{"formula": "Ra2AmTaO6", "sg": "R-3", "xc": "HSE06", "calculated minimum direct band gap [eV]": 3.20}
{"formula": "SnTi3O7", "sg": "P21/m, No. 11", "xc": "GW (G0W0 from r²SCAN)", "calculated minimum direct band gap [eV]": 3.10, "calculated Eg (with SOC) [eV]": 2.87, "calculated direct gap Eg,dir with spin-orbit coupling included [eV]": 3.10}
{"formula": "Ag2SrSe2", "sg": "P-3m1, No. 164", "xc": "GW (G0W0 from r²SCAN)", "calculated minimum direct band gap [eV]": 1.80, "calculated Eg (with SOC) [eV]": 1.71, "calculated direct gap Eg,dir with spin-orbit coupling included [eV]": 1.71}
{"formula": "monoclinic VAg3O4", "case": "structure relaxed at the r²SCAN level", "xc": "G0W0 from r²SCAN", "calculated minimum direct band gap [eV]": 2.59}
{"formula": "GaHg2CuSe4", "sg": "I-4, No. 82", "xc": "GW (G0W0 from HSE06)", "calculated minimum direct band gap [eV]": 0.62}
{"formula": "Ag2MoI4O14", "sg": "C2/c", "case": "on the r2SCAN structure", "xc": "G0W0 from HSE06", "calculated minimum direct band gap [eV]": 4.55}
{"formula": "Ag2RbSbS4", "sg": "P3221, No. 154", "case": "using the r2SCAN-rVV10 relaxed structure", "xc": "G0W0 from r²SCAN, plus r²SCAN's shift by spin-orbit coupling", "calculated minimum direct band gap [eV]": 2.21}
{"formula": "KAg3Se2", "sg": "C2/m", "xc": "GW (G0W0 from r²SCAN)", "calculated minimum direct band gap [eV]": 1.00, "calculated Eg (with SOC) [eV]": 0.93, "calculated direct gap Eg,dir with spin-orbit coupling included [eV]": 0.96, "expt.": "band gap = 1.0 eV (powder, UV-vis spectroscopy)"}
{"formula": "ScLaO3", "sg": "R-3c, No. 167", "xc": "GW (G0W0 from r²SCAN)", "calculated minimum direct band gap [eV]": 6.31, "calculated Eg (with SOC) [eV]": 6.31, "calculated direct gap Eg,dir with spin-orbit coupling included [eV]": 6.31, "expt.": "ScLaO3 (Pnma): band gap = 6.0 eV (onset of optical conductivity)"}
{"formula": "PtSe2", "sg": "P-3m1, No. 164", "case": "structure relaxed at the r²SCAN level", "xc": "G0W0 from PBE", "calculated minimum direct band gap [eV]": 1.09}
{"formula": "LaCuOS", "sg": "P4/nmm", "case": "on the r2SCAN structure", "xc": "G0W0 from r²SCAN, plus r²SCAN's shift by spin-orbit coupling", "calculated minimum direct band gap [eV]": 3.09, "expt.": "band gap = 3.1 eV (298 K)"}
{"formula": "Ba6GeP2", "sg": "C2/m, No. 12", "xc": "HSE06", "calculated minimum direct band gap [eV]": 0.64}